Calculated properties

At the DFT (PBEsol) level, Cr5Al (C2/m) shows an elastic Debye temperature of 604.8 K.

At the GW (G0W0 from PBEsol) level, SrCaPb2Te4 (Cmmm, orthorhombic) shows a theoretical band gap of 1.4 eV.

Experiment gives CaTaNO2 (orthorhombic perovskite, Pnma) a band gap of 2.4 eV (powder, diffuse reflectance). At the HSE06 hybrid DFT level, CaTaNO2 (Imma, orthorhombic) shows a theoretical band gap of 1.5 eV.

According to HSE06 hybrid DFT, Cs2ScBr5 (P4/mmm, tetragonal) has a theoretical smallest direct gap of 4.239 eV, a shear modulus (Hill average) of 4.99 GPa, a Young's modulus (Hill average) of 12.67 GPa, an elastic constant C11 of 15.63 GPa, an elastic constant C12 of 1.37 GPa and an elastic constant C13 of 4.82 GPa.